DFT results

Q: What does GGA-PBEsol give for monoclinic yttrium scandium aluminum nitride YScAl2N4 (space group C2/m)?
A: The static permittivity is 36.2.

Task: estimate the GGA-PBEsol result for rhombohedral KNbO3 (under biaxial strain of +2% in the (11-20) plane).
Answer: static permittivity 33.1
Experiment gives unstrained KNbO3 (Amm2) a static permittivity of 1000 (component associated with r42).

Task: estimate the GGA-PBEsol result for tetragonal ZnP2 (strained +1.5% in shear between [001] and [100]).
Answer: static permittivity 11.1
Experiment gives unstrained ZnP2 (P21/c) a static permittivity of 10.1 (along b).

Task: estimate the r²SCAN result for Ga4AlP3As2 (space group R3m) (+3% biaxial strain in the (10-10) plane) (remark: doubtful).
Answer: static permittivity 12.4

Q: What does r²SCAN give for monoclinic strontium aluminum oxide SrAl4O7 (space group C2/c) (+2% equibiaxial strain in (001), other strain components zero)?
A: The static permittivity is 7.4.

Q: What does GGA-PBEsol give for monoclinic InMoO4F (space group C2/m) (uniaxial strain ε = -1.5% along [001])?
A: The static permittivity is 6.2.

Task: estimate the GGA-PBEsol result for tetragonal lithium magnesium lead selenide Li2MgPbSe4 (space group I-4) (remark: doubtful).
Answer: static permittivity 10.2

Task: estimate the GGA-PBEsol result for monoclinic SrSnHgO2Cl2 (space group Cm).
Answer: static permittivity 15.4